Experiment gives PtSb (P63/mmc) a formation enthalpy of -105 kJ/mol (298.15 K, direct synthesis calorimetry). Calculations on PtSb (F$\bar{4}$3m) with WC (remark: doubtful: it includes the strain energy of another functional's geometry) yield an enthalpy of formation of 0.0 eV/atom.

Calculations on B2 NiAl (Pm-3m) with GGA-PBEsol yield an electronic density of states near the Fermi level (within about 0.2 eV) of 0.413 states/eV per atom, a mean carrier speed at the Fermi energy of 7.029 10⁵ m/s, an intraband plasma frequency ω$_{p}$ (isotropic average) of 7.257 eV and a ρ$_{0λ}$ averaged over transport directions of 7.236 10⁻¹⁶ Ω m².